First-principles data

SiSe2 (space group Fdd2) by PBE (remark: doubtful: it includes the strain energy of another functional's geometry) -> formation enthalpy -0.40 eV per atom [experiment: SiSe2 (Ibam): formation enthalpy -180 kJ/mol, or -0.61 eV/atom (298 K, thermochemical tables)]
monoclinic TiIrO4 (space group P21/c, monoclinic) by MACE-MPA-0 (machine-learned potential) -> formation enthalpy -1.86 eV per atom
trigonal ordered Zn0.75Cd0.25Cl1.5Br0.5 (space group P3m1, trigonal) by PBE+D3(BJ) -> formation enthalpy -1.14 eV per atom
monoclinic RbAuBr3 (space group C2/m, monoclinic) by PW91 (remark: doubtful: it includes the strain energy of another functional's geometry) -> formation enthalpy -0.95 eV per atom
monoclinic CsH2PO4 (space group P21/m, monoclinic) by MACE-MPA-0+D3(BJ) (machine-learned potential) -> formation enthalpy -2.06 eV per atom [experiment: formation enthalpy -374 kcal/mol (298 K)]
monoclinic WHfTiVO8 (space group P2, monoclinic) by PBEsol -> formation enthalpy -2.74 eV per atom
trigonal SrAl2Si2 (space group P-3m1, trigonal) by PBE+D3 (remark: doubtful: it includes the strain energy of another functional's geometry) -> formation enthalpy -0.33 eV per atom
Ge2STe (space group Cm) by PBE -> formation enthalpy -0.14 eV per atom
orthorhombic Li9Bi2Sb (space group Immm, orthorhombic) by r2SCAN -> formation enthalpy -0.66 eV per atom
rhombohedral ordered InTe0.5Se0.5 (space group R3m, rhombohedral) by PBE+D3(BJ) -> formation enthalpy -0.36 eV per atom
rhombohedral YInGa2Al4O12 (space group R3, rhombohedral) by LDA (remark: doubtful: it includes the strain energy of another functional's geometry) -> formation enthalpy -2.84 eV per atom
orthorhombic Cd3SSeTe (space group Imm2, orthorhombic) by PBE -> formation enthalpy -0.55 eV per atom
monoclinic CsBSe3 (space group P21/c, monoclinic) by AM05 -> formation enthalpy -0.59 eV per atom
alpha-SnO (space group P4/nmm), sheet, 1 layer by LDA (remark: doubtful: it includes the strain energy of another functional's geometry) -> formation enthalpy -1.28 eV per atom
monoclinic ordered WAsI0.5Br0.5 (space group Pm, monoclinic) by PET-OMAD-S (machine-learned potential) (remark: doubtful: it includes the strain energy of another functional's geometry) -> formation enthalpy 0.11 eV per atom
tetragonal Cs2AgInBrCl5 (space group I4mm, tetragonal) by PBEsol -> formation enthalpy -1.42 eV per atom
rhombohedral SbGaSe2Te (space group R3m, rhombohedral), two-dimensional (2D) nanosheet, 1 monolayer by revPBE+D3(BJ) (remark: doubtful: it includes the strain energy of another functional's geometry) -> formation enthalpy -0.18 eV per atom
tetragonal ordered Al0.375Ga0.625N (space group I-4m2, tetragonal) by PBEsol -> formation enthalpy -0.95 eV per atom
tetragonal RuIrZnSn (space group P4mm, tetragonal) by PET-MAD-S 1.6 (machine-learned potential) -> formation enthalpy -0.09 eV per atom
rhombohedral Ta2Mo2O11 (space group R-3m, rhombohedral), two-dimensional (2D) nanosheet, 1 monolayer by PBE (remark: doubtful: it includes the strain energy of another functional's geometry) -> formation enthalpy -2.39 eV per atom
trigonal ordered AlSe0.5S0.5 (space group P3m1, trigonal), two-dimensional (2D) nanosheet, 1 monolayer by PBE+D3(BJ) -> formation enthalpy -0.73 eV per atom
In2AlGaTe4 (space group P3m1) by r2SCAN+D3(BJ) -> formation enthalpy -0.43 eV per atom
cubic Al3BN4 (space group P-43m, cubic) by PBE -> formation enthalpy -1.12 eV per atom
hexagonal ordered MgCl1.5Br0.5 (space group P-6m2, hexagonal) by PET-OMAD-S (machine-learned potential) -> formation enthalpy -1.63 eV per atom